Simulation summary

crystal  space group  theory  V/N [Å3/atom]  observed
Mn2MoGe  No. 225  GGA-PBEsol  12.2  -
Ta10Ag10Zn17Ge4  No. 83  r²SCAN  15.8  -
BaCu3Ga5  No. 127  r²SCAN  17.8  -
Mo2GaB2  Cmmm  r²SCAN  11.1  -
SrCaGe2O6  Pmn21  r²SCAN  10.8  -
Ba2NiPdO5  No. 2  r²SCAN  16.0  -
full-Heusler Co2HfSi  -  r²SCAN  13.0  -
h-LuFeO3  No. 185  r2SCAN+U  12.0  LuFeO3 (Pnma): volume 10.94 Å³/atom (diffraction)